First-principles data

| crystal | space group | case | functional | remark | result | observed |
|---|---|---|---|---|---|---|
| epsilon-Cu3Sn | Pmmn | (100) surface, 8.5 Å film | LDA | - | electronic DOS in a window of about ±0.2 eV centered on the Fermi energy 0.319 states/eV per atom | - |
| AlN5Sc2Y2 | R3m, no. 160 | C incorporated on the N sublattice (C_N) (next to 3 Al and 3 Y), x_C = 20% | r²SCAN | - | largest on-site spin moment 0.409 μ_B | - |
| Al4CuPtTa2 | Cmmm, no. 65 | - | PET-OMat-S (machine-learned potential) | - | volume per atom 15.8 Å³ per atom | - |
| Ge3Sn3N8 | C2 | - | GGA-PBEsol | - | computed maximum gap around the Fermi energy 0.557 eV; computed ε(lowest unoccupied) − ε(highest occupied) 0.557 eV | - |
| YSc2In2N5 | C2/m | neutral In-on-Sc antisite, 30-atom cell | GGA-PBEsol | - | average displacement of first-nearest-neighbor atoms away from the defect site 0.057 Å; maximum atomic displacement in the host lattice 0.073 Å | - |
| Ge4Se3Te | R3m, no. 160 | Sb incorporated on the Te sublattice (Sb_Te), 1 of 4 replaced | WC | - | computed ε(lowest unoccupied) − ε(highest occupied) 0.000 eV | - |
| BiSbSeTe2 | - | 2D sheet | PBE+D3(BJ) | doubtful | electron affinity (EA) 4.39 eV | - |
| HfO4Si | I41/amd, no. 141 | neutral vacant Si site (Va_Si), 36-atom simulation cell | r²SCAN | - | net spin magnetic moment per cell 4 μ_B; largest on-site spin moment 0.830 μ_B | - |
| Ge2SSe | P21/m, no. 11 | 2D sheet, number of layers: 1 | GGA-PBE | - | ionization potential (IP) 4.61 eV | Ge2SSe (alloy, Pnma): ionisation energy 5.6 eV (XPS) |
| PbCdTe2 | R-3m | (11-20) surface, 8.8 Å film | GGA-PBEsol | - | electron affinity (EA) 4.24 eV | - |
| MoS4Ta | Cm, no. 8 | - | PBE+D3(BJ) | - | formation energy per atom -1.10 eV/atom | - |
| AlGaIn2N4 | I-4, no. 82 | Zn incorporated on the Ga sublattice (Zn_Ga), 1 of 4 replaced | GGA-PBE | - | cell parameter a 4.766 Å; c lattice constant 9.456 Å; ⟨d⟩ from the doped site to its 4 NNs 2.048 Å; relative change in mean atomic volume 0.434 % | - |
| SnPbZrTiO6 | R3m | - | MACE-MPA-0 (machine-learned potential) | - | formation energy per atom -2.50 eV/atom | - |
| Ca2Bi | I4/mmm | (001) surface, 8.5 Å film | PW91 | doubtful: it includes the strain energy of another functional's geometry | γ_surf 0.42 J/m2 | - |
| Ga2Al3PAs4 | I-4m2 | - | GGA-PBEsol | - | c13 54.89 GPa; c33 111.2 GPa; c44 53.97 GPa | - |
| Cu3In2O6Sc | C2/m, no. 12 | - | r²SCAN+rVV10 | - | volume per atom 13.3 Å³ per atom | - |
| NiAs-type PtBi | P63/mmc | neutral Pt vacancy, 48-atom cell, Bi-rich | r²SCAN | doubtful: it includes the strain energy of another functional's geometry | defect formation enthalpy ΔH_f -0.05 eV | - |
| Ga4SSeTe2 | - | 2D sheet | LDA | doubtful | electron affinity (EA) 4.12 eV | - |
| BN | - | (110) film, about 9 Å thick, with Al for the outermost B | HSE06@PBE | - | computed direct band gap 1.391 eV | - |
| Ba2HfO4 | I4/mmm, no. 139 | neutral vacant O site (Va_O) (next to 2 Hf), relative to the pure elements, supercell of 35 atoms | GGA-PBEsol | - | defect formation enthalpy ΔH_f 6.65 eV | - |
| MoNbSe8W2 | Pmm2, no. 25 | neutral Mo-on-W antisite (Mo_W) (site 1 of 2), 24-atom simulation cell | GFN1-xTB (tight binding) | - | electronic DOS in a window of about ±0.4 eV centered on the Fermi energy 0.306 states/eV per atom | - |
| Hg2Mg2S3Se | R3m, no. 160 | - | GGA-PBE | - | formation energy per atom -0.75 eV/atom | - |
| Cd6SeTe5 | Cm, no. 8 | - | HSE06@PBE | - | computed E_gap 1.32 eV | - |
| CaF2-type NiSi2 (1 1 0) surface | - | 11.4 Å thick layer | r²SCAN | - | electronic DOS in a window of about ±0.2 eV centered on the Fermi energy 0.225 states/eV per atom | - |
| GaBAl2As2Sb2 | Cm | (010) surface, 10.0 Å film | GGA-PBEsol | - | electron affinity (EA) 4.43 eV | - |
| CHfNNb | R3m, no. 160 | Zr incorporated on the Hf sublattice (Zr_Hf), 1 of 7 replaced | LDA | - | cell parameter a 3.150 Å; c lattice constant 15.52 Å; ⟨d⟩ from the doped site to its 6 NNs 2.261 Å; relative change in mean atomic volume 0.305 % | - |
| Ga3STe2 | - | 2D sheet | r²SCAN | - | ionization potential (IP) 5.51 eV | - |
| zinc-blende GaSb | F-43m | - | revTPSS | - | computed E_gap 0.18 eV | band gap 0.7 eV (cubic, 300 K) |
| Mo2S5Te3W2 | Cm, no. 8 | 2D sheet, number of layers: 1 | PBE+D3(BJ) | doubtful | ionization potential (IP) 4.93 eV | - |
| CsNC | Amm2 | (010) surface, 17.2 Å film | r²SCAN | - | average nearest-neighbor distance ⟨d_NN⟩ 1.869 Å; extent of the slab's atomic coordinates along the surface normal 14.70 Å; minimum distance between any two atoms 1.170 Å | - |
| NiPt | R-3m | - | GGA-PBEsol | - | electronic DOS in a window of about ±0.2 eV centered on the Fermi energy 1.496 states/eV per atom; average band velocity magnitude at E_F 3.290 10⁵ m/s; electron spin polarization in an energy window around E_F -62.64 %; largest on-site spin moment 0.755 μ_B | Ni0.5Pt0.5 (alloy, Fm-3m): ordered moment 0.28 μB (for Ni, magnetic diffuse neutron scattering) |
| AgAuTe (1 0 0) surface | Cmcm, no. 63 | 6.6 Å thick layer | GGA-PBEsol | - | average nearest-neighbor distance ⟨d_NN⟩ 2.667 Å; extent of the slab's atomic coordinates along the surface normal 5.360 Å; minimum distance between any two atoms 2.613 Å | - |